Computed values

crystal  symmetry  system  functional  remark  result  experiment
Sn2GeSiO8  Cmm2  neutral O vacancy (site 1 of 4), 24-atom cell  SCAN  -  calculated widest gap near the Fermi level 2.618 eV; calculated gap between filled and empty levels 2.618 eV  -
Ga2RbCsS4  No. 5  neutral antisite Rb on the Cs sublattice (Rb_Cs), 32-atom simulation cell  HSE  -  calculated widest gap near the Fermi level 4.014 eV; calculated gap between filled and empty levels 4.014 eV  -
α-CdSO4  Pmn21  N substituting for O (site 3 of 3), 1 in 16  GGA-PBEsol  -  calculated widest gap near the Fermi level 2.088 eV; calculated gap between filled and empty levels 0.544 eV  -
Al2Ga3InN6  No. 156  -  HSE06@PBE  -  calculated widest gap near the Fermi level 2.058 eV; calculated gap between filled and empty levels 2.058 eV  -
HfGeO4  No. 15  Sb-for-Hf substitution (Sb_Hf), site fraction 1/4  B3LYP  -  calculated widest gap near the Fermi level 2.651 eV; calculated gap between filled and empty levels 0.000 eV  -
HInO2  Pmn21  F substituting for O (4-fold site), 1 in 16  PW91  -  calculated widest gap near the Fermi level 1.518 eV; calculated gap between filled and empty levels 0.000 eV  HInO2 (Pmn21): optical gap 3.7 eV (at an unstated temperature, by diffuse reflectance, on a powder)
KRbH2  No. 166  Ba-for-K substitution (Ba_K), site fraction 1/7  GGA-PBE  -  calculated widest gap near the Fermi level 2.733 eV; calculated gap between filled and empty levels 0.000 eV  -
Ga2In2SSe3  No. 156  Cd-for-Ga substitution (Cd_Ga) (site 2 of 2), site fraction 1/8  PBE+D3  -  calculated widest gap near the Fermi level 0.275 eV; calculated gap between filled and empty levels 0.000 eV  -
schafarzikite-type ZnSb2O4  -  -  r²SCAN+rVV10  -  calculated widest gap near the Fermi level 2.911 eV; calculated gap between filled and empty levels 2.911 eV  -
YLaO3  No. 156  neutral antisite Y on the La sublattice (Y_La), 30-atom simulation cell  GGA-PBEsol  -  calculated widest gap near the Fermi level 3.895 eV; calculated gap between filled and empty levels 3.895 eV  -
calcite-type GaBO3  -  -  HSE06@PBE  -  calculated widest gap near the Fermi level 6.042 eV; calculated gap between filled and empty levels 6.042 eV  -
Ti3Hf3N4O6  No. 38  neutral O monovacancy (V_O) (next to 4 Ti), 48-atom simulation cell  LDA  -  calculated widest gap near the Fermi level 1.475 eV; calculated gap between filled and empty levels 0.096 eV  -
Zn2Mg3O5  No. 139  Cd-for-Mg substitution (Cd_Mg) (site 1 of 2), site fraction 1/15  GGA-PBEsol  -  calculated widest gap near the Fermi level 1.999 eV; calculated gap between filled and empty levels 1.999 eV  -
Mo2S3Se  No. 156  P-for-S substitution (P_S) (site 1 of 3), site fraction 1/12  PBE+D3(BJ)  -  calculated widest gap near the Fermi level 0.463 eV; calculated gap between filled and empty levels 0.000 eV  Mo2S3Se (alloy, P63/mmc): optical gap 1.79 eV (1 layer, photoluminescence)
Ge2SSe  -  neutral S monovacancy (V_S) in a sheet, 32-atom simulation cell  PBE0@PBE  -  calculated widest gap near the Fermi level 1.724 eV; calculated gap between filled and empty levels 1.724 eV  -
HfS2  -  neutral Hf monovacancy (V_Hf) in a sheet, 36-atom simulation cell  GGA-PBE  doubtful: the moment doesn't fit the electron count, so bands are partly filled on this k-mesh  calculated widest gap near the Fermi level 1.179 eV; calculated gap between filled and empty levels 0.000 eV  -
Cd2STe  No. 160  neutral Te self-interstitial (Te_i), 28-atom simulation cell  HSE  -  calculated widest gap near the Fermi level 1.359 eV; calculated gap between filled and empty levels 1.359 eV  -
MoSe2  -  sheet  HSE  -  calculated widest gap near the Fermi level 1.872 eV; calculated gap between filled and empty levels 1.872 eV  -
MgCd2SSe2  Imm2  under -1.2% of biaxial strain in the (001) plane (on the ordered crystal's own axes)  HSE  -  calculated widest gap near the Fermi level 2.181 eV; calculated gap between filled and empty levels 2.181 eV  -
GeSiO4  C2221  neutral O vacancy (site 1 of 2), 24-atom cell  GGA-PBEsol  -  calculated widest gap near the Fermi level 4.470 eV; calculated gap between filled and empty levels 4.470 eV  -
β-Ge3N4  P63/m  -  PBE+D3(BJ)  -  calculated widest gap near the Fermi level 2.056 eV; calculated gap between filled and empty levels 2.056 eV  -
HfSeS  No. 164  -  PBE0  -  calculated widest gap near the Fermi level 1.466 eV; calculated gap between filled and empty levels 1.466 eV  -
Al2In2P3As  No. 1  neutral As monovacancy (V_As), biaxial ε_∥ = +0.5%, (001) plane in the ordered lattice's basis, cell size 32 atoms  HSE06@PBE  -  calculated widest gap near the Fermi level 1.256 eV; net spin moment of the cell 1 μB; largest spin moment on one atom 0.096 μB  -
Ga3PAs2  No. 156  +0.5% biaxial epitaxial strain on (0001), i.e. {111} referred to the cubic parent cell  GGA-PBE  -  calculated widest gap near the Fermi level 0.484 eV; calculated gap between filled and empty levels 0.484 eV  -